Computed values

## TiCr4C5 [R-3m, #166]
rev-vdW-DF2 results
magnetic moment: 0.42 μB per atom

## PtCoNi6 [R-3m]
r²SCAN results
magnetic moment: 0.78 μB per atom

## BiRuO3 [R3m, #160]
PBEsol results
magnetic moment: 0.08 μB per atom

## Fe2AsCl, 2D form, uniaxial strain of -1.6% parallel to the shortest primitive vector
PBEsol results
magnetic moment: 1.19 μB per atom

## Mn2AsCl [Cm, #8], keeping the Mn2PCl lattice
r2SCAN+rVV10 results
magnetic moment: 0.00 μB per atom

## CoAgCuPd [P3m1, #156], +1.6% (0001) biaxial strain
PBEsol results
magnetic moment: 0.50 μB per atom

## RhCo [R-3m, #166]
PBEsol results
magnetic moment: 1.22 μB per atom

## Cr3Hf2ZrN6 [Amm2, #38]
PBEsol results
magnetic moment: 0.64 μB per atom

## LiMg2Mn3O8 [R3m, #160]
LDA results
magnetic moment: 0.57 μB per atom

## YVO3 [Imma, #74]
WC results
magnetic moment: 0.40 μB per atom

## LaCrGe3 [P63/mmc], -3% biaxial strain in the (10-10) plane
PBEsol results
magnetic moment: 0.23 μB per atom
experimental value: unstrained LaCrGe3 (hexagonal, P63/mmc): saturation moment per atom 0.25 μB

## VCoSn [P-62c, #190]
PBE results
magnetic moment: 0.01 μB per atom

## FeCo3Ni [R3m, #160]
PBEsol results
magnetic moment: 1.56 μB per atom

## yttrium orthochromite [Pnma, #62], +2% equibiaxial strain in (100), other strain components zero
revTPSS results
remark: not the ground state
magnetic moment: 0.60 μB per atom

## Pb2V2Te5 [P-3m1, #164]
r2SCAN+rVV10 results
magnetic moment: 0.47 μB per atom

## CaScFe4 [F-43m, #216]
PBEsol results
magnetic moment: 0.90 μB per atom

## FeNiB2 [Amm2], +2% uniaxial strain along [010], other dimensions held
vdW-DF-C09 results
magnetic moment: 0.24 μB per atom

## HfTi2VO8 [Cm, #8]
PBE+U results
magnetic moment: 0.08 μB per atom

## MnPd2 [Pnma, #62]
LAK results
magnetic moment: 0.00 μB per atom

## TiMo2NbCo8 [P3m1, #156]
r²SCAN results
remark: doubtful
magnetic moment: 1.19 μB per atom

## Fe2Pt [I4/mmm, #139]
PBE results
magnetic moment: 2.01 μB per atom

## TiCu [Pmma, #51]
LAK results
magnetic moment: 0.45 μB per atom

## EuVGe3 [P63/mmc, #194]
PBE+U results
magnetic moment: 1.37 μB per atom

## Fe5CoPtNi [P4/mmm, #123], under uniaxial strain of +1.6% in the [010] direction, other dimensions fixed
PBEsol results
magnetic moment: 1.94 μB per atom

## cobalt dichloride, 2D form, ε_biax = +1.2% in plane
LDA results
magnetic moment: 1.00 μB per atom

## TiAlI6 [R3, #146]
LAK results
magnetic moment: 0.12 μB per atom

## Li4RuIrO6 [C2, #5]
PBEsol results
magnetic moment: 0.25 μB per atom

## VNbO4 [I-4m2]
PBEsol results
magnetic moment: 0.31 μB per atom

## cubic perovskite potassium trifluoronickelate, uniaxial [110] strain of -1.2%
mBJ results
magnetic moment: 0.00 μB per atom

## NaKNiF4 [I4mm, #107], -2.4% (001) biaxial strain
LDA+U results
magnetic moment: 0.29 μB per atom

## TiOHCl [Pmm2], -1.6% biaxial strain in the (001) plane
LDA results
magnetic moment: 0.06 μB per atom

## MoTa2VO8 [Cm, #8], +1% (001) biaxial strain
r²SCAN results
magnetic moment: 0.26 μB per atom